| compound | space group | system | theory | remark | result | experiment |
|---|---|---|---|---|---|---|
| Ru₂AlKO₆ | Imm2, no. 44 | - | DFT (LDA) | - | volume per atom 10 A^3/atom | - |
| MoWNb₂Se₈ | Imm2, no. 44 | +3% biaxial strain in (010), no Poisson relaxation | GFN1-xTB (tight binding) | - | density of states within about 0.4 eV of the Fermi energy 0.538 states/eV per atom; strain energy Es 15.12 meV/atom; avg. in-plane stress (+ = tension) 4.046 GPa | - |
| In₂NP | Pmc2₁, no. 26 | uniaxial [100] strain of -1% | DFT (PBEsol) | - | volume per atom 20 A^3/atom | - |
| cubic perovskite AlLaO₃ | - | -2% isotropic strain within the (001) plane | PET-MAD-S 1.6 (machine-learned potential) | - | lowest Γ-point phonon frequency excluding acoustic modes (imaginary reported as negative) 159.4 cm^-1 | - |
| SnZnAgMg | F-43m, no. 216 | - | optB88-vdW | - | density of states within about 0.2 eV of the Fermi energy 0.461 states/eV per atom; Fermi velocity averaged over the Fermi surface 10.53 10⁵ m/s | - |
| Sn₄SSe₂Te | Pmmm, no. 47 | fixed Pb₄SSe₂Te cell | DFT (PBEsol) | - | ⟨dNN⟩ 3.014 Å; avg. NN distance at the Sn site (6 neighbors) 3.072 Å | - |
| B2 CoHf | - | fixed HfRu cell | SCAN | - | theoretical band-gap energy 0.0 eV | - |
| Mn₃CrLiO₈ | P-1, no. 2 | - | DFT (PBE) | doubtful: it includes the strain energy of another functional's geometry | formation energy per atom -1.8 eV/atom | - |
| La₂AsF₂Cl | P4mm, no. 99 | - | DFT (r2SCAN) | - | bulk elastic modulus 77 GPa | - |
| Ge2Si | P3m1 | - | GFN1-xTB (tight binding) | - | volume per atom 24 A^3/atom | - |
| PtSnS₄ | Imma, no. 74 | shear strain of +3% between the [100] and [010] directions | DFT (PBEsol) | doubtful | electron effective mass 0.44 m_e | - |
| ZrSn3S8 | R-3m | - | DFT (PBEsol) | - | electron effective mass 0.47 m_e | - |
| NiBa₂Cl₄I₂ | I4/mmm, no. 139 | - | DFT (LDA) | - | maximum site-projected spin moment 1.305 μ_B | - |
| Cd₆S₂SeTe₃ | Cm, no. 8 | +2% isotropic strain within the (001) plane | HSE06@PBE | - | theoretical minimum direct energy gap 1.377 eV | - |
| ScCuO₂ | P6₃/mmc, no. 194 | fixed CuGaO₂ cell | hybrid DFT (HSE06) | - | theoretical minimum direct energy gap 3.474 eV | unstrained ScCuO2 (3-layer polytype, R-3m): optical gap 3.88 eV (powder, UV-vis absorption spectra) |
| TaNbO5 | Amm2 | - | DFT (PBEsol) | doubtful: the cells may differ in a second way, such as a distortion that only some of them made, so their differences needn't come from the stated change | theoretical band-gap energy 1.6 eV | - |